With WC, we obtain for Cs1 I6 Rb1 Zn2 in Cm (remark: doubtful: it includes the strain energy of another functional's geometry) a formation energy of -1.14 eV per atom.
With PET-MAD-S 1.6 (machine-learned potential), we obtain for Al2 In1 N1 P2 in Imm2 a θD from the mean sound velocity of 475.2 K.
Calculations on Hg4 Mg1 S1 Se4 in R3m with PET-OMAD-S (machine-learned potential) yield a compression modulus of 50 GPa.
Calculations on KLaS₂ (potassium lanthanum sulfide) in R3̄m (+1.5% uniaxial strain along [1-100]) with HSE06 hybrid DFT yield a mean atomic volume of 29.4 Å³ per atom. When unstrained KLaS2 (R-3m) is measured, the volume is 28.79 Å³/atom (300 K, diffraction).
With HSE06 hybrid DFT, we obtain for NiSi (nickel monosilicide) in Pmmn (+2.25% shear strain between [001] and [010]) (remark: without LO-TO splitting) a top zone-centre optical mode of 420 cm-1. When NiSi (Pnma) is measured, the highest zone-centre phonon is 398 cm⁻¹ (film, Raman scattering at room temperature).
Calculations on Fe3 Ge1 in Fm3̄m (+1% biaxial strain in the (110) plane) with r2SCAN meta-GGA (remark: without LO-TO splitting) yield a top zone-centre optical mode of 287 cm-1.
With DFT-LDA, we obtain for Ba2Pd2SiGe5 in Amm2 a density of states N(E) averaged over approximately EF ± 0.2 eV of 0.340 states/eV per atom.
Calculations on C2 Nb1 V2 in R3̄m with HSE06 hybrid DFT yield a formation energy of -0.65 eV per atom.
Calculations on Li3Zn in P-6m2 with HSE06 hybrid DFT yield a formation energy of -0.03 eV per atom.
Calculations on LaYC4 in Cmmm with DFT-LDA (remark: doubtful: it includes the strain energy of another functional's geometry) yield an energy relative to the composition-weighted average of YC₂ and LaC₂ in their I4/mmm forms of 50.27 meV/atom.
With HSE06 hybrid DFT, we obtain for Hg1 Pb1 Sn2 Te4 in P2/m a formation energy of -0.25 eV per atom.
With DFT (PBEsol), we obtain for Hg2 Se4 Te1 Zn3 in R3m (at 6 GPa) a mean atomic volume of 23.8 Å³ per atom.
With r2SCAN meta-GGA, we obtain for As2 Ni2 Sr1 in I4/mmm (-1.5% biaxial strain in the (100) plane) (remark: without LO-TO splitting) a top zone-centre optical mode of 248 cm-1.
Calculations on C3 Ca3 Se1 in P6̄m2 (+1% biaxial strain in the (0001) plane) with HSE06 hybrid DFT yield a mean atomic volume of 19.4 Å³ per atom.
With HSE06 hybrid DFT, we obtain for Hf1 Ir1 Li1 Sn1 in F4̄3m a theoretical electronic band gap of 2.34 eV.
Calculations on Br2 Nb1 Te2 in P1̄ (on the lattice of NbSe2Br2) with r2SCAN+D3(BJ) (remark: without LO-TO splitting) yield a top zone-centre optical mode of 279 cm-1.
Calculations on Pb1 Si1 Sn2 in P6̄m2 (-3% uniaxial strain along [0001], other dimensions held) with DFT-LDA (remark: doubtful) yield a density of states N(E) averaged over approximately EF ± 0.2 eV of 0.186 states/eV per atom.
With HISS, we obtain for MgZn2In2O6 in R3m (+2% biaxial strain in the (11-20) plane, other dimensions held) a theoretical direct band gap of 3.412 eV.
With DFT-LDA, we obtain for CuGaCl4 in I-4 (remark: doubtful: it relaxed to a cell whose proportions differ from the given one's by over 8%) a hole conductivity effective mass (directional harmonic mean) of 3.092 mₑ.
With HSE06 hybrid DFT, we obtain for Co4 Pt1 Sc5 in P4/mmm a density of states N(E) averaged over approximately EF ± 0.2 eV of 0.351 states/eV per atom, a spin polarization near the Fermi level of 6.87 %, a GH of 68.93 GPa, a modulus of elasticity (Hill average) of 164.8 GPa, a single-crystal elastic constant C11 of 177.5 GPa and a single-crystal elastic constant C12 of 45.82 GPa.
Calculations on B3 silver bromide with DFT (PBEsol) yield a GH of 4.00 GPa, a modulus of elasticity (Hill average) of 11.57 GPa, a single-crystal elastic constant C11 of 39.31 GPa, a single-crystal elastic constant C12 of 35.38 GPa, a single-crystal elastic constant C44 of 6.40 GPa and a highest phonon frequency at q = 0 for the cell used in the calculation of 141.2 cm-1. As measured, AgBr (Fm-3m) has a Young's modulus of 25.3 GPa. As measured, AgBr (rocksalt, Fm-3m) has a shear modulus of 9 GPa.
With MACE-MPA-0 (machine-learned potential), we obtain for Al2 Cu3 Ir1 Ta2 in P4mm a GH of 78.69 GPa, a modulus of elasticity (Hill average) of 205.2 GPa, a single-crystal elastic constant C11 of 273.9 GPa, a single-crystal elastic constant C12 of 130.1 GPa, a single-crystal elastic constant C13 of 139.1 GPa and a single-crystal elastic constant C33 of 212.8 GPa.
With r2SCAN-L, we obtain for Mg2 Ti3 in R3̄m a magnetization M of 0.41 Bohr magnetons per atom.
Calculations on Ga5P4Sb in R3m with PET-OMat-S (machine-learned potential) yield a mean atomic volume of 22.5 Å³ per atom.
Calculations on BaEu4Y in P4/mmm with DFT (PBEsol) yield a single-crystal elastic constant C13 of 16.19 GPa, a single-crystal elastic constant C33 of 22.48 GPa, a single-crystal elastic constant C44 of 16.93 GPa, a maximum local spin moment of 7.276 μB, a polycrystalline Poisson's ratio ν (Hill average) of 0.270 and an aggregate compressional wave velocity VP of 2.208 km/s.
Calculations on Fe1 Ni1 Se2 in P4̄m2 with rVV10 (remark: not the ground state) yield a theoretical electronic band gap of 0.00 eV.
With SCAN, we obtain for RuPdSi2 in Fm-3m a formation energy of -0.30 eV per atom.
Calculations on RbScO2 in I-42d with SCAN yield a CBM effective mass of 0.46 mₑ.
Calculations on W2TiSi2C5 in R3m with DFT (PBEsol) yield a theoretical electronic band gap of 0.00 eV.
Calculations on Lu6 S12 Te1 in R3̄ with MS1 (remark: doubtful: it includes the strain energy of another functional's geometry) yield a formation energy of -1.58 eV per atom.
Calculations on F6 Ir1 Lu1 in R3̄ with PET-OMat-S (machine-learned potential) yield a mean atomic volume of 16.3 Å³ per atom.
Calculations on Al5 As6 In1 in C222 with HSE06 hybrid DFT yield a theoretical direct band gap of 2.153 eV.